Computed values

- Cs2MoO2S2 (C2/c): r²SCAN+rVV10 elastic tensor component C46 0.5 GPa
- AsO₄Zr (Cm, no. 8): r²SCAN shifted to the HSE06 gap long-wavelength refractive index 1.88, electronic dielectric constant 3.52, refractive index n (λ = 589 nm) 1.91, zero-frequency electronic birefringence Δn(0) 0.145, Δn at 589 nm 0.159, reciprocal dispersive power 35
- Zn3Al4 (P6/mmm): r2SCAN resistivity–mean free path product along the worst axis 8.09 ×10⁻¹⁶ Ω m²
- Al₄LaMn (Pmma, no. 51): r2SCAN resistivity–mean free path product along the worst axis 59.8 ×10⁻¹⁶ Ω m²
- As₂AuK₅ (P6₃/mmc, no. 194): r²SCAN+rVV10 electron density-of-states effective mass 0.28 mₑ, conduction band effective density of states N_c at 300 K 3.8e+18 per cm³, spacing of the two lowest CBs 0.71 eV, hole effective mass 3.4 mₑ, m*_DOS,h 12 mₑ, N_v at 300 K 1e+21 per cm³
- AgSn (Cmcm): r2SCAN reflectivity (450 nm) 73 %, reflectivity (550 nm) 75 %, reflectivity (633 nm) 75 %, reflectivity (650 nm) 76 %
- Cl₄LiLu (P2/c, no. 13): r²SCAN+rVV10 hole eff. mass (12° from a) 1.5 mₑ, hole effective mass at 12° from the normal to the ab plane 6.5 mₑ, hole effective mass along the b axis 24 mₑ
- AlFe₂Ni (Immm, no. 71): r2SCAN saturation magnetic polarisation J_s 1.39 T, spin polarization P at the Fermi energy -38 %; vs experiment: AlFe2Ni (inverse Heusler, Hg2CuTi type, F-43m): saturation moment per atom 1.115 μB (SQUID magnetometry)
- BaCr5Se8 (C2/m): r2SCAN shear modulus G 32.4 GPa, tensile modulus 82.7 GPa, Poisson ratio 0.28, density 5.63 g cm⁻³, bulk modulus B 60.8 GPa, universal elastic anisotropy (A_U) 0.31
- ZnGeP₂ (zinc germanium phosphide) (P-4m2, no. 115): r²SCAN + spin-orbit coupling r2SCAN E_g w/ SOC 0.43 eV; vs experiment: ZnGeP2 (chalcopyrite, I-42d): band gap 2.2 eV (298 K)
- Au₃O₁₂Pd₄Y (Im-3, no. 204): r2SCAN Fermi-level DOS including spin-orbit effects 0.44 per eV per atom
- NaP₂S₆Yb (P-1, no. 2): HSE06 computed E_g 1.41 eV
- Co₃Ti (R-3m, no. 166): r2SCAN net magnetization 0.75 μ_B/atom
- B₃FeMo₄ (I4/mcm, no. 140): r2SCAN largest sphere-integrated spin magnetisation 2.31 μ_B, stabilization energy of the best altermagnetic state over the best competing magnetic state -26 meV per magnetic atom
- MgMn₃O₈Ti (Cm, no. 8): HSE06 computed direct band gap 2.68 eV
- CInZr₃ (Cmcm, no. 63): r2SCAN (remark: metallic, and in good metals electrons carry most of the heat) ratio of bulk modulus to shear modulus 1.54, longitudinal sound velocity v_L 5.89 km s⁻¹, v_t 3.48 km s⁻¹, average speed of sound 3.85 km s⁻¹, Debye temperature (Θ_D) 429 K, minimum lattice thermal conductivity 1.0 W/mK
- ilmenite-type O₃SnTi: r²SCAN+rVV10 bulk modulus 44 GPa; vs experiment: bulk modulus 23 GPa (synchrotron powder diffraction in a diamond anvil cell to 19 GPa)
- C₉H₁₂ClN₃O₃Zn (P-1, no. 2): HSE06 computed direct band gap 3.20 eV, computed band-gap energy (incl. SOC) 3.20 eV
- BaGdO3 (R-3c): r2SCAN real dielectric function ε_1(633 nm) -1.5, absorptive part ε_2 of the complex permittivity for 633 nm light 1.5
- Ba4Y2Cu6O13 (Pmmm): r2SCAN log-log slope of magnetic moment versus volume 2.39, bulk modulus B 101 GPa
- CsAg2(SeO3)2 (P-1): r2SCAN volume 19.1 Å3/atom
- AgAl₄Ge₂La (R-3m, no. 166): r2SCAN reflectance dip wavelength 400 nm, dip reflectance 46 %
- EuNa₃Nb₂O₁₂Ti₂ (P1, no. 1): r2SCAN europium 5d occupation number per atom 1.1, occupied Eu 5d band center relative to the valence band maximum -2.89 eV, europium 4f occupation number per atom 6.2, occupied Eu 4f band center relative to the valence band maximum -0.82 eV, titanium 3d occupation number per atom 1.9, occupied Ti 3d band center relative to the valence band maximum -3.12 eV
- C5H9N2NaO6 (P-1): r²SCAN+rVV10 ratio of bulk modulus to shear modulus 3.61, longitudinal sound velocity v_L 4.23 km s⁻¹, v_t 1.90 km s⁻¹, average speed of sound 2.15 km s⁻¹, Debye temperature (Θ_D) 303 K, minimum lattice thermal conductivity 1.0 W/mK
- C12H5Cl2F4Hg2NO2 (P21): r²SCAN+rVV10 energy above the ground-state hull 435 meV/atom, atomisation energy per atom 4.71 eV per atom, density 3.41 g cm⁻³, formation enthalpy with spin-orbit coupling -0.342 eV per atom
- C₃Sc₄ (I-43d, no. 220): r2SCAN shear modulus G 70.3 GPa, tensile modulus 176 GPa, Poisson ratio 0.25, density 3.84 g cm⁻³, bulk modulus B 118 GPa, universal elastic anisotropy (A_U) 0.04; vs experiment: bulk modulus 157 GPa
- Ca2GaBiP (P21/m): r²SCAN+rVV10 mean imaginary part of the interband dielectric function from 800 to 2500 nm 5.1
- RhPd2Sn2 (Cmc21): r2SCAN average Bader volume of Rh 17.8 Å3, average Bader volume of Pd 17.2 Å3, average Bader volume of Sn 16.9 Å3
- Mg3Zn8Ga (R3m): r2SCAN plasma energy 5.90 eV, root mean square (RMS) electron velocity on the Fermi surface 8.99 ×10⁵ m/s, ρλ 13.9 ×10⁻¹⁶ Ω m², minimum plasma frequency 5.88 eV, Drude plasma energy (maximum over directions) 5.95 eV, product of resistivity and electron mean free path along the most favourable axis 13.9 ×10⁻¹⁶ Ω m²
- NaAgMnBr4 (Imma): r²SCAN+U+rVV10 silver 4d occupation number per atom 9.9, occupied Ag 4d band center relative to the valence band maximum -1.98 eV, manganese 3d occupation number per atom 5.2, occupied Mn 3d band center relative to the valence band maximum -3.56 eV, bromine 4p occupation number per atom 5.6, occupied Br 4p band center relative to the valence band maximum -2.30 eV
- Sc6P2Se3S (C2/m): r2SCAN bulk modulus 94 GPa
- AsNa₃Sb₂Sr₂Yb (Amm2, no. 38): r²SCAN+rVV10 m*_h,a 25 mₑ